First-principles data

At the PBE+D3(BJ) level, Bi2 Sb4 Te9 [C2/m, monoclinic] shows a ΔHf of -0.2 eV atom⁻¹.

At the PET-OMat-S+D3(BJ) (machine-learned potential) level, Al2 N1 P1 [R3m, rhombohedral] shows a ΔHf of -0.7 eV atom⁻¹.

At the optB88-vdW level, Bi2ScSbS3Te3 [Cm] shows a ΔHf of -0.7 eV atom⁻¹.

At the PBEsol+D3(BJ) level, In2 N1 Sb1 [R3m, rhombohedral] (remark: doubtful: it includes the strain energy of another functional's geometry) shows a ΔHf of 0.3 eV atom⁻¹.

According to r2SCAN meta-GGA, orthorhombic Ag₃Sn (remark: doubtful: it includes the strain energy of another functional's geometry) has a ΔHf of 0.0 eV atom⁻¹. Experiment gives it a formation enthalpy of -18.8 kJ/mol, or -0.0486 eV per atom (extrapolated from measurements at 327 to 427 K, at 298 K, by electromotive force measurements).

According to MACE-MPA-0 (machine-learned potential), Ag1 As1 Fe1 [P4/nmm, tetragonal] has a ΔHf of 0.0 eV atom⁻¹.

According to DFT-LDA, Cu9 Ni1 Pt2 [P4/mmm, tetragonal] has a ΔHf of -0.1 eV atom⁻¹.

According to r2SCAN meta-GGA, monoclinic YNbO₄ has a ΔHf of -3.5 eV atom⁻¹.

According to RPBE, Nb1 O8 Sc2 Ta1 [Cm, monoclinic] (remark: doubtful: it includes the strain energy of another functional's geometry) has a ΔHf of -3.0 eV atom⁻¹.

At the r2SCAN meta-GGA level, SnSiGe2 [I-42d] shows a ΔHf of 0.0 eV atom⁻¹.

At the PBE+D3 level, Ba1 Si8 Sr3 [R32, rhombohedral] (remark: doubtful: it includes the strain energy of another functional's geometry) shows a ΔHf of -0.4 eV atom⁻¹.

According to DFT (PBEsol), Cu2 In1 O16 Sc1 W4 [C2, monoclinic] has a ΔHf of -2.1 eV atom⁻¹.

At the PBE+D3(BJ) level, a sheet of BiSb3Te6 [Cm] (1 layer) shows a ΔHf of 0.1 eV atom⁻¹.

At the DFT (PBEsol) level, Hf1 O8 Si2 Sn1 [Imm2, orthorhombic] (remark: doubtful: it includes the strain energy of another functional's geometry) shows a ΔHf of -2.6 eV atom⁻¹.

At the DFT (PBE) level, Br1 Ge2 P1 [Pmn2₁, orthorhombic] (remark: doubtful: it includes the strain energy of another functional's geometry) shows a ΔHf of -0.2 eV atom⁻¹.

According to DFT (PBEsol), Ge2 O8 Si1 Sn1 [Cmm2, orthorhombic] has a ΔHf of -1.9 eV atom⁻¹.